{"formula": "NbSi3C2Ge2", "sg": "P3m1", "xc": "DFT (PBEsol)", "remark": "doubtful: it includes the strain energy of another functional's geometry", "formation energy [eV/atom]": 0.19}
{"formula": "scandium manganese antimonide (ScMn2Sb2)", "sg": "P-3m1", "case": "ε_biax = +2.4% in the (0001) plane", "xc": "DFT (PBEsol)", "strain normal to the (0001) plane [%]": -2.271}
{"formula": "TaNbN2", "sg": "Imm2", "case": "+2.4% biaxial strain in the (001) plane", "xc": "DFT (PBE)", "density of states within about 0.2 eV of the Fermi level [states/eV per atom]": 0.053, "energy relative to the unstrained cell [meV/atom]": 27.68, "mean in-plane stress, positive in tension [GPa]": 16.41}
{"formula": "ordered W0.5Mo0.5O3", "sg": "Amm2", "case": "uniaxial ε_[010] = +3%, ε⊥ = 0", "xc": "DFT (PBE)", "remark": "without LO-TO splitting", "highest zone-center phonon [cm-1]": 928}
{"formula": "magnesium mercury indium silicide (Mg2HgIn2Si)", "sg": "Pm", "xc": "MACE-MPA-0 (machine-learned potential)", "lowest optical phonon at the zone centre (negative if imaginary) [cm⁻¹]": 15.91}
{"formula": "ordered Cd0.5Zn0.5S", "sg": "R3m", "xc": "HSE06@PBE", "calculated band gap [eV]": 2.21}
{"formula": "lithium copper indium telluride (LiCuIn2Te4)", "sg": "I-4", "case": "ε_biax = +2% in the (001) plane", "xc": "DFT (PBEsol)", "lattice constant a [Å]": 6.379, "lattice constant c [Å]": 12.31, "density [g/cm³]": 5.375, "mean distance to the nearest neighbour [Å]": 2.653, "shortest distance from Te to its first shell of neighbours [Å]": 2.572, "longest distance from Te to its first shell of neighbours [Å]": 2.828}
{"formula": "yttrium gallium nitride (YGaN2)", "sg": "P4/mmm", "xc": "DFT (PBE)", "volume [Å³/atom]": 12.9}
{"formula": "cubic RbCdF3", "xc": "LDA+U", "lowest optical phonon at the zone centre (negative if imaginary) [cm⁻¹]": 55.10, "mean electronic relative permittivity": 2.505, "long-wavelength refractive index (mean over directions)": 1.583, "birefringence (extraordinary less ordinary index)": 0.000}
{"formula": "CdSnPSb", "sg": "R3m", "xc": "SevenNet-0 (machine-learned potential)", "volume [Å³/atom]": 30.9}
{"formula": "C14 NbFe2", "case": "applied [0001]–[1-100] shear of +2.25%", "xc": "MEAM (force field)", "energy relative to the unstrained cell [meV/atom]": 1.287, "shear stress [GPa]": 1.347}
{"formula": "vacancy-ordered double perovskite Cs2SnCl6", "case": "uniaxial ε_[001] = +2.4%, ε⊥ = 0", "xc": "DFT (PBEsol)", "electron effective mass [m_e]": 0.57}
{"formula": "iron iodide (FeI2)", "case": "ultrathin sheet, biaxial in-plane strain ε = -1.2%", "xc": "PW91", "work function [eV]": 4.96}
{"formula": "Ti3Co3GeSi2", "sg": "P-62m", "xc": "DFT (PBE)", "density of states within about 0.2 eV of the Fermi level [states/eV per atom]": 0.763}
{"formula": "NbSi2", "sg": "P6/mmm", "xc": "PBE+rVV10L", "volume [Å³/atom]": 14.9, "measured": "NbSi2 (P6222): volume = 14.60 Å³/atom (diffraction)"}
{"formula": "Al3As2Sb", "sg": "C222", "xc": "DFT (r2SCAN)", "formation energy [eV/atom]": -0.48}
{"formula": "HfGeSi", "sg": "Fdd2", "case": "at the lattice parameters of TiGeSi", "xc": "DFT (PBE)", "density of states within about 0.2 eV of the Fermi level [states/eV per atom]": 0.287}
{"formula": "Ta2CN", "sg": "P3m1", "case": "ε_biax = -2% in the (0001) plane", "xc": "rev-vdW-DF2", "calculated band gap [eV]": 0.00}
{"formula": "Al4Se3S", "sg": "P3m1", "case": "on the lattice of Ga4Se3S", "xc": "r2SCAN+D3(BJ)", "electron effective mass [m_e]": 0.46}
{"formula": "niobium titanium molybdenum nitride (NbTi2Mo3N6)", "sg": "P3m1", "case": "at a pressure of 7.5 GPa", "xc": "DFT (PBE)", "density of states within about 0.4 eV of the Fermi level [states/eV per atom]": 0.517}
{"formula": "intermetallic TiTa3Co8", "sg": "P-4m2", "xc": "MACE-MPA-0 (machine-learned potential)", "elastic constant C44 [GPa]": 83.61, "Poisson's ratio (Hill average)": 0.350, "longitudinal speed of sound in a polycrystal [km/s]": 5.287, "transverse speed of sound in a polycrystal [km/s]": 2.542, "elastic Debye temperature [K]": 365.0}
{"formula": "tetragonal VIr", "case": "ε_biax = +0.75% in the (001) plane", "xc": "DFT (PBEsol)", "volume [Å³/atom]": 13.6, "measured": "unstrained VIr (P4/mmm): volume = 14.00 Å³/atom (diffraction)"}
{"formula": "Ti3NiSi4", "sg": "Pm", "xc": "DFT (PBEsol)", "volume [Å³/atom]": 13.7}
{"formula": "HgSiS3", "case": "ultrathin sheet", "xc": "rev-vdW-DF2", "mean distance to the nearest neighbour [Å]": 2.451, "height between the outermost atoms [Å]": 6.376, "lattice constant a [Å]": 3.493, "mean distance from the Hg site to its 3 nearest neighbours [Å]": 2.541}